Computed values

Calculations on Cd4BeSe5 (space group I-4) with r2SCAN+rVV10 yield a ρ of 5.54 g/cm3, an energy relative to competing phases of 15 meV atom⁻¹ and a cohesive energy of 3.03 eV per atom.
With DFT (r2SCAN), we obtain for Sc2NiIr5B2 (space group P4/mbm) (spin-restricted) a ρ of 14.41 g/cm3, a cohesive energy of 6.81 eV per atom and a N(EF) of 0.575 per eV per atom.
With r2SCAN+rVV10, we obtain for rock salt SnSe (space group Fm-3m) (remark: without spin-orbit coupling) a calculated band-gap energy of 0.0 eV. In the lab, SnSe (orthorhombic (GeS-type, Pnma)) shows a band gap of 0.99 eV (single crystal, 20 K, x-polarised optical absorption).
With DFT (r2SCAN), we obtain for Zr4N (space group Cmce) a heat of formation of -0.8 eV per atom.
With r2SCAN, against HSE06's band edges, we obtain for the Al_Ge defect in Sn7GeO16 (space group Immm) an acceptor CTL w.r.t. VBM of 0.91 eV and a trap depth of the deepest defect level, relative to the nearest band edge of 0.91 eV.
With r2SCAN+rVV10, we obtain for the AuAlS2(11-20) surface (space group P63/mmc) a surface energy γ of 0.7 J/m².
With DFT (r2SCAN), we obtain for Ni5Zn2Si (space group I4/mmm) a shear modulus of 75 GPa and a Young's modulus of 199 GPa.
Calculations on GeV3O9 (space group P4/ncc) with r2SCAN+U yield a shear modulus of 27 GPa and a Young's modulus of 56 GPa.
With r2SCAN, against HSE06's band edges, we obtain for the Br_i defect in Cu2CdSiS4 (space group Pmn21) a donor CTL below the CB minimum of 1.43 eV, an acceptor CTL w.r.t. VBM of 1.47 eV and a trap depth of the deepest defect level, relative to the nearest band edge of 0.90 eV.
With DFT (r2SCAN), we obtain for AgHg2BS4 (space group Pmn21) a ρ of 6.46 g/cm3, an energy relative to competing phases of 29 meV atom⁻¹ and a cohesive energy of 3.00 eV per atom.
With DFT (r2SCAN), we obtain for a neutral Si vacancy in Zn2SiO4 (space group R-3) (Si-rich) an E_f of 13.8 eV.
With hybrid DFT (HSE06), we obtain for SiC6As2H18Cl4 (space group P21/c) a calculated smallest direct band-gap energy Eg,dir of 5.25 eV.